Computed values

RbMnIO6 (space group P312) by r²SCAN => Mn spin moment magnitude (with SOC) 2.48 μB
CsCuHg2Cl8 (space group P-1) by r2SCAN+rVV10 => shortest Cu–Cl bond length 2.17 angstrom, shortest Hg–Cl bond length 2.31 angstrom, shortest Cs–Cl bond length 3.44 angstrom
Ba2Au3Zn4Al (space group P-4m2) by r²SCAN => computed band gap with SOC 0.00 eV
C16H15NO2 (space group P1) by r2SCAN+rVV10 => mean Bader charge on carbon atoms 0.15 e, mean Bader charge on hydrogen atoms 0.08 e, mean Bader charge on oxygen atoms -1.21 e, mean Bader charge on nitrogen atoms -1.32 e
tetragonal ScNi2Al5 (space group I4/mmm, tetragonal) by r²SCAN => modulus of the nickel nuclear quadrupole coupling e²Qq/h 5.05 MHz, highest ν_NQR(Ni) 2.53 MHz
monoclinic C10H12MnN2O8S2 (space group P21/c, monoclinic) by r2SCAN+rVV10 shifted to the HSE06 gap => refractive index n for 589 nm light polarised at 12° to the c axis 1.56, b-axis refractive index at 589 nm 1.78, RI at 589 nm (vibration direction 17° from a) 1.81
matlockite-type BaClF (space group P4/nmm, tetragonal) by r²SCAN => bulk modulus K 47 GPa; vs lab value: bulk modulus 44 GPa (single crystal, 298 K, ultrasonic pulse echo and Brillouin scattering)
rhombohedral Sc2AsP (space group R-3m, rhombohedral) by r²SCAN => elastic modulus c11 179 GPa, elastic modulus c12 49.9 GPa, elastic modulus c13 62.2 GPa, elastic modulus c33 167 GPa, elastic modulus c44 77.0 GPa, elastic modulus c14 17.0 GPa
La2Ge2Bi (space group Cmmm) by r2SCAN+rVV10 => modulus of the germanium nuclear quadrupole coupling e²Qq/h 58.9 MHz, highest ν_NQR(Ge) 9.75 MHz, zz component of the Bi electric-field-gradient tensor in its principal axis system 96.4 ×10²¹ V/m², Bi quadrupolar asymmetry parameter ηQ 0.02, modulus of the bismuth nuclear quadrupole coupling e²Qq/h 983 MHz, highest ν_NQR(Bi) 164 MHz
orthorhombic LaY3S4 (space group Cmmm, orthorhombic) by r²SCAN => reflectance at 450 nm 36 %, reflectance at 550 nm 61 %, reflectance at 633 nm 77 %, reflectance at 650 nm 80 %
Y3Si2 (space group P4/mbm) by r²SCAN => 4d orbital population per Y atom (occupied states) 2.1, Y 4d-band center vs. EF (occupied states) -1.82 eV, 3p orbital population per Si atom (occupied states) 3.1, Si 3p-band center vs. EF (occupied states) -2.47 eV
Rb3Nd2SmO6 (space group C2/m) by r²SCAN => hole effective mass at 9° from the a axis 2.4 m0, b-axis hole mass mh,b 2.7 m0, valence-band hole effective mass at an angle of 9° to the reciprocal axis c* 4.7 m0